Computed values

Compound	Symmetry	Case	experimental value	Method	Remark	Calculated VBM–CBM gap [eV]
ordered Sn0.5Ge0.5Te	Cm	(010) face, film thickness 8.6 Å	-	HSE06@PBE	-	0.81
La2AgCuSb4	P-4m2	-	-	LDA	-	0.00
ordered SnS1.5Se0.5	Pmn2_1	2D sheet, 2-layer	-	r2SCAN+D3(BJ)	-	1.27
TaMoC2	Imm2	(100) face, film thickness 5.9 Å	-	PBEsol	-	0.00
AlPb	P4/mmm	-	-	PBEsol	-	0.00
SnSSe	P2/m	-	SnSSe (alloy, P-3m1): band gap 1.59 eV (nanostructure, diffuse reflectance)	PBE0	-	2.07
rutile SnO2	-	(100) face, film thickness 9.7 Å	bulk SnO2 (P42/mnm): band gap 3.5 eV (approximate)	r2SCAN	-	1.98
VSe2	P-3m1	2D sheet, layer count 1	-	PBE+D3(BJ)	-	0.00
AuCuSn2	P312	(11-20) face, film thickness 7.3 Å	-	PBEsol	-	0.00
ordered K0.5Na0.5TaO3	Pmm2	-	-	PBEsol	-	2.21
2H-WS2	-	2D sheet, 3-layer	WS2 (monolayer 1H, P63/mmc): optical gap 2.1 eV (monolayer, 78 K, photoluminescence)	HSE06@PBE	-	1.75
tetragonal YOCl	P4/nmm	(100) surface, 9.8 Å film	-	PBE0@PBE	-	6.47
YSc4In3N8	Pm	-	-	HSE06	-	2.29
rock-salt SnP	Fm-3m	-	-	revPBE	-	0.00
TiMoC2	R-3m	(11-20) face, film thickness 6.1 Å	-	LDA	-	0.00
RuCoSi2	-	(001) film, about 9 Å thick, with Pt for the outermost Ru	-	PBEsol	-	0.00
In2AlN3	Imm2	(010) face, film thickness 15.2 Å	-	HSE06@PBE	-	1.58
WO2	P63/mmc	sheet, 4 layers	-	rev-vdW-DF2	-	1.12
PtFe3	-	(111)-cut slab, approximately 8 Å thick, with Pd on the outermost Pt sites	-	PBEsol	-	0.00
Fe2CuNi	P4/mmm	(110) face, film thickness 3.6 Å	-	LDA	-	0.00
Nb2Cr2CN	P4mm	(110) face, film thickness 8.5 Å	-	LDA	doubtful	0.00
PtNiSi2	-	(110)-cut slab, approximately 9 Å thick, with Ru on the outermost Ni sites	-	PBE	-	0.00
Sn2SiGeS4Se4	C2	-	-	PBE0@PBE	-	3.25
ordered Mg0.6Zn0.4O	Immm	(010) face, film thickness 8.6 Å	-	HSE06	-	3.92
IrSbTe	Pca2_1	(100) face, film thickness 12.8 Å	-	PBE	-	0.17
MoSeTe	Pmn21	sheet, 1 layer	-	r2SCAN+D3(BJ)	-	0.20
Ta2Nb2C3	R3m	(11-20) surface, 6.2 Å film	-	PBE	-	0.00
HfZrGe2O8	I-4	-	-	PBE	-	3.91
PbSnO2	P4/nmm	-	-	PBEsol	-	0.59
Rb2Pb2Cl3IBr2	Pmm2	-	-	PBEsol	-	1.60
Al3B2P5	Imm2	-	-	PBEsol	-	0.46
ordered Sb2Se1.5S1.5	C2/m	-	Sb2Se1.5S1.5 (alloy, Pnma): band gap 1.33 eV (nanostructure, optical absorption)	PBE+D3(BJ)	-	0.00